compound & space group & system & theory & remark & result & measured \\
\hline
Zr4S4TeSe3 & - & sheet & r2SCAN meta-GGA & - & mean distance to the nearest neighbour 2.625 Å; height between the outermost atoms 3.504 Å; lattice constant a 7.548 Å; lattice constant b 13.06 Å; mean distance from Se to its 3 nearest neighbours 2.690 Å; mean distance from Te to its 3 nearest neighbours 2.917 Å & - \\
PdPt$_{3}$S$_{4}$ & Fmmm, #69 & - & r2SCAN meta-GGA & - & formation energy -0.53 eV per atom & - \\
HfTi4N5 & I4/m & (001) surface, 8.7 Å film & DFT (PBE) & - & surface energy 1.32 J/m² & - \\
Al4PAs3 & Cm & (010) surface, 7.9 Å film & PBE0@PBE & - & calculated band gap 3.15 eV & - \\
Nb$_{3}$Sb & P4$_{2}$/mmc, #131 & neutral Nb-on-Sb antisite (Nb$_{\mathrm{Sb}}$), in-plane strain: -2.4% biaxial, plane: (001), cell size: 32 atoms, μ_Nb at the Nb-rich limit & DFT-LDA & - & formation energy 0.15 eV & - \\
Ba$_{2}$CaB$_{2}$O$_{6}$(100) surface & C2/m, #12 & slab thickness = 12.6 Å & DFT (PBEsol) & - & electron affinity 0.93 eV & - \\
4H-CdI$_{2}$ & P6$_{3}$mc, #186 & 2D sheet, 3 ML & SevenNet-0+D3(BJ) (machine-learned potential) & - & cleavage energy 0.22 J/m² & - \\
Cu$_{3}$SbSe$_{4}$ & Fmm2, #42 & - & r2SCAN meta-GGA & - & density of states within about 0.4 eV of the Fermi level 0.326 states/eV per atom & - \\
Sb$_{2}$Se$_{3}$ & - & 2D sheet & DFT (PBEsol) & - & ionization potential 5.42 eV & - \\
hcp Al(10$\bar{1}$0) surface & P6$_{3}$/mmc, #194 & slab thickness = 7.4 Å & revPBE & - & density of states within about 0.4 eV of the Fermi level 0.474 states/eV per atom & - \\
rutile GeO$_{2}$(110) surface & - & slab thickness = 12.5 Å & PBEsol+D3(BJ) & - & calculated smallest direct gap 1.365 eV & bulk GeO2 (rutile, P42/mnm): band gap = 4.6 eV (single crystal, spectroscopic ellipsometry) \\
cotunnite-type BaH$_{2}$(010) surface & - & slab thickness = 10.3 Å & DFT (PBE) & - & ionization potential 3.61 eV & - \\
rock-salt MgS & - & neutral vacant S site (Va$_{\mathrm{S}}$), 32-atom host supercell, S-rich regime & SCAN & - & formation energy 4.83 eV & - \\
ZrSnS$_{4}$ & P2/m, #10 & 2D sheet, 1 ML & optB88-vdW & - & formation energy -1.07 eV per atom & - \\
rock-salt PbTe & Fm-3m & (001) surface, 9.6 Å film & DFT (PBEsol) & - & surface energy 0.27 J/m² & - \\
WMoSe$_{2}$Te$_{2}$ & P$\bar{6}$m2, #187 & Cl incorporated on the Se sublattice (Cl$_{\mathrm{Se}}$), sublattice concentration 1/8 & MACE-MPA-0 (machine-learned potential) & doubtful: it includes the strain energy of another functional's geometry & substitution energy 0.35 eV & - \\
2H-NbS$_{2}$ & - & 2D sheet, 1 ML & PBE+D3(BJ) & - & work function 6.04 eV & - \\
hcp Rh & P63/mmc & (0001) surface, 4.4 Å film & DFT (PBEsol) & - & density of states within about 0.2 eV of the Fermi level 1.859 states/eV per atom & - \\
YNbN$_{2}$S(11$\bar{2}$0) surface & P$\bar{6}$m2, #187 & slab thickness = 3.6 Å & DFT (PBEsol) & - & ionization potential 6.11 eV & - \\
delafossite CuInO$_{2}$ & - & - & DFT (PBE) & - & volume 14.1 Å³ per atom & volume = 13.60 Å³/atom (diffraction) \\
CoFe & Cmmm, #65 & - & DFT (PBE) & - & volume 11.5 Å³ per atom & CoFe (Pm-3m): volume = 11.66 Å³/atom (diffraction) \\
In$_{5}$AlP$_{4}$As$_{2}$ & Cm, #8 & Ge incorporated on the P sublattice (Ge$_{\mathrm{P}}$) (site 2 of 3), sublattice concentration 1/12 & DFT (PBE) & - & calculated widest gap near the Fermi level 0.536 eV; calculated gap between filled and empty levels 0.000 eV & - \\
rock-salt CdO(001) surface & - & slab thickness = 11.8 Å & DFT (PBEsol) & doubtful & work function 4.97 eV & - \\
CaRu$_{2}$Ge$_{2}$ & I4/mmm, #139 & neutral Ca-on-Ru antisite (Ca$_{\mathrm{Ru}}$), supercell of 25 atoms & DFT (PBE) & - & density of states within about 0.4 eV of the Fermi level 0.582 states/eV per atom & - \\
WSiC2 & R3m & (11-20) surface, 4.6 Å film & DFT (PBEsol) & - & density of states within about 0.2 eV of the Fermi level 0.440 states/eV per atom & - \\
ordered Si$_{0.5}$Ge$_{0.4}$Sn$_{0.1}$ & R3m, #160 & - & PET-OMAD-S (machine-learned potential) & - & shear modulus (Hill average) 37.34 GPa; Young's modulus (Hill average) 95.42 GPa; elastic constant C11 127.7 GPa; elastic constant C12 45.88 GPa; elastic constant C13 39.57 GPa; elastic constant C33 138.0 GPa & - \\
HfZrSe$_{3}$Te & P2$_{1}$/m, #11 & 2D sheet, 1 ML & optB88-vdW & - & work function 5.17 eV & - \\
MgCd2In2SiO8 & Cm & - & DFT (PBE) & - & density 5.739 g/cm³; mean distance to the nearest neighbour 1.977 Å; lattice constant a 17.58 Å; lattice constant b 3.338 Å; lattice constant c 6.314 Å; β of the conventional cell 97.42 ° & - \\
CdZnCl$_{2}$Br$_{2}$ & Cm, #8 & 2D sheet, 1 ML & PBE0@PBE & - & electron affinity 2.91 eV & - \\
TiTaRu2 & P4/mmm & (110) surface, 8.7 Å film & RPBE & doubtful & density of states within about 0.2 eV of the Fermi level 0.713 states/eV per atom & - \\
Ga$_{2}$BAsSb$_{2}$ & Imm2, #44 & - & r2SCAN meta-GGA & - & density of states within about 0.2 eV of the Fermi level 0.066 states/eV per atom & - \\
ordered Ge$_{0.25}$Si$_{0.75}$ & P2/m, #10 & neutral vacant Si site (Va$_{\mathrm{Si}}$) (next to 4 Si), supercell of 32 atoms & DFT (PBE) & doubtful: the moment doesn't fit the electron count, so bands are partly filled on this k-mesh & net spin moment of the cell 0.518 μB; largest spin moment on one atom 0.090 μB & - \\